Calculated properties

Compound, Symmetry, Case, observed, Functional, Remark, Highest-frequency Γ mode without LO–TO splitting [cm⁻¹]
orthorhombic ordered TaW0.5Mo1.5, Amm2, -, -, PBEsol, without LO-TO splitting, 249
triclinic Ba2LaRuO6, P-1, -0.5% equibiaxial strain in (100), -, HSE06, not the ground state; without LO-TO splitting, 764
tetragonal PtS, P4_2/mmc, -, -, PET-OMat-S (machine-learned potential), without LO-TO splitting, 451
orthorhombic TiNi2, Cmcm, "uniaxial strain ∥ [010]: +2%, transverse dimensions constant", -, MEAM (force field), doubtful: it relaxed to a cell whose proportions differ from the given one's by over 8%; without LO-TO splitting, 295
rhombohedral CaB2HfO6, R-3c, -2.4% equibiaxial strain in (0001), -, r²SCAN, without LO-TO splitting, 1281
orthorhombic ZrRuCuZn, Pmmm, -, -, SevenNet-l3i5 (machine-learned potential), doubtful: it relaxed to a cell whose proportions differ from the given one's by over 8%; without LO-TO splitting, 204
RbK2Cl3, P-3m1, -, -, PBEsol, without LO-TO splitting, 178
tetragonal MgGa2GeN4, I-42m, -, -, HSE06, without LO-TO splitting, 745
monoclinic ScSb3Se4Te2, Pm, -, -, PET-OMat-S+D3(BJ) (machine-learned potential), without LO-TO splitting, 231
β-ZrSi, Cmcm, -, -, HISS, without LO-TO splitting, 414
monoclinic ScBiS2, C2/c, -, -, r²SCAN, without LO-TO splitting, 355
hcp Co, P6_3/mmc, strained +1.5% in shear between [1-100] and [0001], -, EAM (force field), without LO-TO splitting, 321
L12 TiPd3, Pm-3m, -1.5% uniaxial strain along [111], -, MEAM (force field), without LO-TO splitting, 271
hexagonal CaBi, P6_3/mmc, +1.6% equibiaxial strain in (0001), -, PET-OMat-S (machine-learned potential), without LO-TO splitting, 172
rhombohedral In3Al2P4As, R3m, -, -, r²SCAN, without LO-TO splitting, 446
hexagonal SrPd2In, P6_3/mmc, +1% [11-20] uniaxial strain, -, HSE06, without LO-TO splitting, 176
tetragonal Sr2LaNbO6, I4/m, -, -, PBEsol, without LO-TO splitting, 772
Pt2Te, P63/mmc, "+4.5% uniaxial strain along [1-100], other dimensions held", -, CHGNet 0.3.0 (machine-learned potential), without LO-TO splitting, 133
In2S3, C2/m, -, "In2S3 (tetragonal defect spinel, I41/amd): highest zone-centre phonon = 367 cm⁻¹ (Raman scattering)", MACE-MPA-0+D3(BJ) (machine-learned potential), without LO-TO splitting, 357
tetragonal CaYSn2, P4/mmm, -, -, MACE-MPA-0 (machine-learned potential), without LO-TO splitting, 184
trigonal LiIrTe2, P-3m1, -, -, PBEsol, without LO-TO splitting, 312
rhombohedral La2LuAlS6, R3, -, -, r²SCAN, without LO-TO splitting, 369
orthorhombic Pb3SiGe4, Amm2, -, -, PET-MAD-S 1.6 (machine-learned potential), without LO-TO splitting, 307
orthorhombic Sr2Y2NaAgSe6, Amm2, -, -, MACE-MPA-0 (machine-learned potential), without LO-TO splitting, 252